Computed values

According to r2SCANh, trigonal AuLi4Cl5 in P-31m, trigonal has a mean atomic volume of 18.2 A^3/atom.
At the DFT-r2SCAN level, CaYIr4Ge4 in P4/mmm shows a mean atomic volume of 17.7 A^3/atom.
In experiments on Pt3V (Pm-3m), the volume is 14.59 Å³/atom (diffraction). At the DFT-r2SCAN level, Cu3Au-type Pt3V shows a mean atomic volume of 14.8 A^3/atom.
According to DFT-PBE, rhombohedral Re2B3 in R-3m, rhombohedral has a mean atomic volume of 9.8 A^3/atom.
At the r2SCAN+D4 level, tetragonal HgC2N2 in I-42d, tetragonal shows a net spin moment of 0.00 μ_B/atom.
According to RPBE, hexagonal CuCaAs in P63/mmc, hexagonal (compare: mixture) has a RPBE equilibrium volume of 21.08 A^3/atom and a formation energy computed using the RPBE functional of -0.771 eV per atom.
At the DFT-r2SCAN level, tetragonal RuMnSr2Ge2 in P4/nmm, tetragonal shows a mean atomic volume of 23.6 A^3/atom.
At the DFT-PBE level, cubic Rh2MgGd in Fm-3m, cubic shows a compression modulus of 108 GPa.
In experiments on BaAuBi (P63/mmc), the volume is 31.84 Å³/atom (diffraction). According to r2SCAN+rVV10, BaAuBi in P63/mmc has a mean atomic volume of 32.2 A^3/atom.
At the DFT-r2SCAN level, LiMgPdSn-type AlCoFeTi shows a crystallographic density Dx of 6.59 g/cc, a signed distance to the hull of all other phases (positive above) of -21 meV atom⁻¹ and a cohesive energy of 4.88 eV per atom.
According to DFT-r2SCAN, monoclinic Sr2CdC6N6 in C2, monoclinic has a formation energy from the elements of -0.15 eV per atom.
At the DFT-r2SCAN level, CuRhSe4 in P21/c shows a net spin moment of 0.00 μ_B/atom.
At the r2SCAN+U level, K2MnBr5 in P4/mmm shows a formation energy from the elements of -1.43 eV per atom.
According to r2SCAN+rVV10, RbTcN2 in I-42d has a formation energy from the elements of -0.33 eV per atom.
At the DFT-r2SCAN level, orthorhombic Pd2Co in Immm, orthorhombic shows a computed energy band gap of 0.00 eV.
According to HSE06+D3, hexagonal Pb2BaI3Cl3 in P-6, hexagonal has a computed Eg^dir of 4.19 eV, a crystallographic density Dx of 6.37 g/cc and a signed distance to the hull of all other phases (positive above) of 48 meV atom⁻¹.
At the DFT-r2SCAN level, monoclinic AuCs2F5 in C2/m, monoclinic shows a computed energy band gap of 2.48 eV.
At the DFT-r2SCAN level, orthorhombic GaLa2Ge2 in Immm, orthorhombic shows a highest magnetic moment on any atom of 0.06 μB, a μ_0M_s of 0.03 T, an unsigned degree of spin polarisation at EF of 22 % and an energy change from FM to the most stable non-FM ordering of 2 meV per magnetic atom.
At the r2SCAN+U level, triclinic WMnTbO6 in P1, triclinic shows a mean atomic volume of 12.4 A^3/atom.
According to r2SCAN+U, rhombohedral LiCrC2O6 in R-3, rhombohedral (element: Li) has an average Li binding energy of 5.32 eV per atom, an average voltage for full Li extraction of 5.32 V, a relative volume increase over the lattice with all lithium extracted of -1.4 %, an energy of the fully Li-extracted structure relative to competing phases of 109 meV atom⁻¹ and an average deinsertion voltage Vav (100% of Li removed) of 5.32 V.
At the DD-r2SCANH with spin-orbit coupling level, rhombohedral BiLuO3 in R3c, rhombohedral shows a computed energy band gap of 4.26 eV.
According to a learned potential, CrFe2Co2B5 in P21/m (pair: Co Fe) has an energy cost of the most favorable two-atom site exchange (ML potential) of 0.09 eV and an E(lowest other small-cell ordering) − E(this ordering) by MLIP of 1 meV atom⁻¹.
At the DFT-r2SCAN level, triclinic NbMgNa3O5 in P-1, triclinic shows a mean atomic volume of 11.3 A^3/atom.
At the r2SCAN+U level, tetragonal MoF in I4/mmm, tetragonal shows a mean atomic volume of 22.0 A^3/atom.